Computed values

AcFePdH6 (P-6m2)
functional: DFT-r2SCAN
theoretical VBM–CBM gap: 0.0 eV

C₁₇H₁₃ClN₂O (P1̄)
functional: DFT-HSE06
theoretical VBM–CBM gap: 3.2 eV

Cu1 Fe1 O8 P2 (P2₁/m)
functional: DFT-HSE06
theoretical VBM–CBM gap: 1.2 eV

LaRuAl4 (Pmma)
functional: DFT-r2SCAN
theoretical VBM–CBM gap: 0.0 eV

K2CdGeSe4 (I-42m)
functional: DFT-HSE06
theoretical VBM–CBM gap: 2.7 eV

Fe7 In1 N2 (Fm3̄m)
functional: DFT-r2SCAN
theoretical VBM–CBM gap: 0.0 eV

manganese metatitanate-II
functional: DFT-HSE06
theoretical VBM–CBM gap: 3.3 eV

Ag2 Ca1 S2 (P3̄m1)
functional: DFT-HSE06
theoretical VBM–CBM gap: 1.9 eV

O6 Rh1 Sr2 Zr1 (C2/m)
functional: DFT-HSE06
theoretical VBM–CBM gap: 0.5 eV

Be1 Rb1 Sc1 Se3 (Cmcm)
functional: r2SCAN+rVV10
theoretical VBM–CBM gap: 1.9 eV

LaCuGa3 (I-4m2)
functional: DFT-r2SCAN
theoretical VBM–CBM gap: 0.0 eV
expt.: LaCuGa3 (I4mm): band gap 0 eV (a metal, no gap)

Ba4 Ga4 Se12 Sn1 (P4̄2₁c)
functional: r2SCAN+rVV10
theoretical VBM–CBM gap: 1.9 eV
expt.: band gap 2.16 eV (tetragonal)

Er1 Na4 Se8 Y3 (R3̄m)
functional: DFT-HSE06
remark: 4f levels left out
theoretical VBM–CBM gap: 2.7 eV

C₆H₈K₂O₈ (P2₁/c)
functional: DFT-HSE06
theoretical VBM–CBM gap: 6.7 eV

Ge1 In1 Sr4 (C2/c)
functional: DFT-r2SCAN
theoretical VBM–CBM gap: 0.0 eV

C₈H₈HoNO₉ (P1̄)
functional: DFT-HSE06
remark: 4f levels left out
theoretical VBM–CBM gap: 3.8 eV